Calculated properties

Calculations on a neutral missing Ca atom in CaFeSbO5 [C2/c] (32-atom cell) with r2SCAN+rVV10 yield a net spin magnetic moment per cell of 0.000 Bohr magnetons and a largest atomic spin magnetic moment of 3.787 Bohr magnetons. With r2SCAN, we obtain for the (10-10) surface of Y3PtPd2Sn3 [P-62m] (12.9 Å film) a N(E) within ~0.2 eV of EF of 0.526 states/eV per atom. Calculations on a (100)-oriented Ta3Ni4 surface [I4/mmm] (4.7 Å film) with r2SCAN yield a mean nearest-neighbor separation of 2.491 Å, a separation of the film's two opposite outermost atomic planes of 2.940 Å and a minimum nearest-neighbour distance of 2.456 Å. Calculations on a neutral O vacancy (4-fold site) in Pm2O3 [P-3m1] (30-atom cell, O-rich) with optB88-vdW (remark: doubtful: it includes the strain energy of another functional's geometry) yield an E_form of 6.97 eV. Calculations on Hf2NiC [Cmcm] with LDA (remark: doubtful: it includes the strain energy of another functional's geometry) yield an E_f of -0.74 eV atom⁻¹. Calculations on AgHgSCl [Pmma] with PBEsol+D3(BJ) (remark: doubtful) yield a direction-averaged hole mass mh (harmonic mean) of 1.731 m_e. Calculations on AcCuTeO6 [P312] with HSE06 yield a largest atomic spin magnetic moment of 1.101 Bohr magnetons. Calculations on a neutral P vacancy (site 1 of 6) in GaAlBP3 [P3m1] (48-atom cell) with HLE16 yield a net spin magnetic moment per cell of 1.004 Bohr magnetons and a largest atomic spin magnetic moment of 0.459 Bohr magnetons. With PBEsol, we obtain for the (110) surface of La2AuGe [P4/mmm] (10.3 Å film) a theoretical electronic band gap of 0.00 eV. Calculations on Mg2CrAl3S8 [R-3m] with TPSSh yield a theoretical widest band gap in the vicinity of the Fermi level of 2.381 eV, a theoretical energy of the lowest unoccupied state relative to the highest occupied state of 2.381 eV and a largest atomic spin magnetic moment of 2.968 Bohr magnetons. Calculations on a (10-10) film of Ti4Nb3Pt2 (about 8 Å thick (on the ordered crystal's own axes), with Au for the outermost Pt) with rev-vdW-DF2 yield a vacuum work function of 4.17 eV. Calculations on a (11-20)-oriented CsLaTe2 surface [R3m] (4.7 Å film) with PBEsol yield an E_vac − E_VBM of 4.80 eV. Calculations on the (11-20) surface of V3Cr4 [R3m] (6.1 Å film) with HISS (remark: doubtful: it includes the strain energy of another functional's geometry) yield a surface energy per unit area of 3.59 J m-2. With HSE06, we obtain for neutral antisite Nb on the W sublattice (next to 4 V and 4 W) in NbVW2 [F-43m] (32-atom cell, from the pure elements) (remark: doubtful: it includes the strain energy of another functional's geometry) an E_form of 0.33 eV. With r2SCAN+D3(BJ)-ATM, we obtain for Al substituting for Sn in AuSn2 [C2/c] (1 in 16) a ΔE_sub of 0.12 eV. Calculations on a neutral missing vanadium atom (12-fold site) in V5Cr [P6_3/mmc] (36-atom cell, V-rich) with r2SCAN yield an E_form of 2.44 eV. With HSE06, we obtain for K incorporated on the Sr sublattice in BaSr4Ca4 [I4/mmm] (1 in 12) a N(E) within ~0.4 eV of EF of 0.982 states/eV per atom. Calculations on a slab cut parallel to the (001) plane of NbIr (about 10 Å thick) with rMS-RPBEl yield a vacuum work function of 3.79 eV. Calculations on an atomically thin sheet of MoO2Cl2 [Pmc2_1] (1 layer) with rVV10 yield an EA of 6.03 eV. With rev-vdW-DF2, we obtain for neutral antisite Y on the Sc sublattice in YScB4 [P6/mmm] (24-atom cell, from the pure elements) (remark: doubtful: it includes the strain energy of another functional's geometry) an E_form of 0.94 eV. Calculations on a neutral missing Mn atom in ZrMnPt2 [P4/mmm] (32-atom cell, from the pure elements) with SevenNet-0 (machine-learned potential) yield an E_form of 0.73 eV. Calculations on Pd4NiPt [P1] with PBEsol+DMFT yield a theoretical electronic band gap of 0.00 eV. With PBEsol+DMFT, we obtain for a (110)-oriented Fe2Pt3Ni surface [P4/mmm] (3.8 Å film) a largest long-lived d-shell local moment in the paramagnetic state of 3.011 Bohr magnetons and a largest instantaneous d-electron local moment of 3.125 Bohr magnetons. Calculations on a (110)-oriented Mg2PdAu8 surface [C2/m] (11.6 Å film) with r2SCAN yield a mean nearest-neighbor separation of 2.782 Å, a separation of the film's two opposite outermost atomic planes of 11.01 Å and a minimum nearest-neighbour distance of 2.710 Å. With r2SCAN, we obtain for Fe9Al2In10 [C2] an E_f of 0.07 eV atom⁻¹. Calculations on a (100) film of WRh2Cu (about 8 Å thick ({110} on the underlying tetragonal axes), with Ni for the outermost Cu) with r2SCAN yield a theoretical electronic band gap of 0.00 eV. With PBEsol, we obtain for a neutral H interstitial in C15 YbFe2 [Fd-3m] (24-atom cell, Yb-rich) an E_form of -0.41 eV. In the lab, undoped CdGa2O4 (Fd-3m) shows a band gap of 3.5 eV (powder, diffuse reflectance). Calculations on F incorporated on the O sublattice (site 1 of 3) in CdGa2O4 [Ama2] (1 in 24) with r2SCAN yield a theoretical widest band gap in the vicinity of the Fermi level of 1.640 eV and a theoretical energy of the lowest unoccupied state relative to the highest occupied state of 0.000 eV. With HSE06, we obtain for a neutral missing O atom (site 2 of 8) in MgCd2Zn5O8 [Pm] (32-atom cell) a theoretical widest band gap in the vicinity of the Fermi level of 0.808 eV and a theoretical energy of the lowest unoccupied state relative to the highest occupied state of 0.808 eV. With r2SCAN, we obtain for Al incorporated on the Mg sublattice in pyrite-type MgO2 (1 in 16) a ΔE_sub of 1.34 eV. With EV93, we obtain for a (110)-oriented TiNb2CN2 surface [I4/mmm] (8.7 Å film) a vacuum work function of 2.55 eV. Calculations on Cl incorporated on the O sublattice (5-fold site) in orthorhombic perovskite KNbO3 (1 in 24) with r2SCAN yield a theoretical widest band gap in the vicinity of the Fermi level of 2.021 eV and a theoretical energy of the lowest unoccupied state relative to the highest occupied state of 0.000 eV.